| formula | symmetry | method | bulk modulus [GPa] | observed |
|---|---|---|---|---|
| GaY3N | Pm-3m | GGA-PBEsol | 96 | - |
| LaBiO4 | P21/c | r2SCAN+rVV10 | 70 | - |
| Cu2InAlSe4 | I-4 | r2SCAN meta-GGA | 66 | - |
| Cu2GaAlO4 | P2/m | r2SCAN meta-GGA | 182 | - |
| C15 CaPt2 | Fd-3m | r2SCAN+rVV10 | 155 | - |
| CrB4 | Pnnm | r2SCAN meta-GGA | 282 | bulk modulus = 232 GPa |
| MoW7 | R-3m | r2SCAN meta-GGA | 314 | - |
| spinel V2AlO4 | Fd-3m | r2SCAN meta-GGA | 217 | - |
| Sb4Te3S3 | Pmc2_1 | r2SCAN+rVV10 | 26 | - |
| Al24RuTi7 | P4/mmm | r2SCAN meta-GGA | 120 | - |
| NaCaTiTaO6 | Pc | r2SCAN meta-GGA | 161 | - |
| ε-SnCu3 | Pmmn | r2SCAN+rVV10 | 132 | bulk modulus = 113.8 GPa (ultrasonic pulse-echo) |
| Bi2SbSe3 | P-3m1 | r2SCAN+rVV10 | 35 | - |
| scheelite-type NdAsO4 | - | r2SCAN meta-GGA | 149 | - |
| Sc3PdAl3Si2 | P-62m | r2SCAN+rVV10 | 117 | - |
| Th2N2Te | I4/mmm | r2SCAN+rVV10 | 88 | - |
| Ni3CrSb4 | P-3m1 | r2SCAN meta-GGA | 106 | - |
| Pt4Fe | I4/m | r2SCAN meta-GGA | 247 | - |
| K3Mn2O8 | R-3m | r2SCAN meta-GGA | 33 | - |
| La5Ta2O12 | C2/m | r2SCAN meta-GGA | 142 | - |
| GaMn2C MAX phase | P6_3/mmc | r2SCAN meta-GGA | 165 | - |
| V2Ba3S8 | R-3m | r2SCAN+rVV10 | 45 | - |
| Zr3AsTe3 | P63/m | r2SCAN meta-GGA | 50 | - |
| TaHfSi | Fmmm | r2SCAN meta-GGA | 185 | - |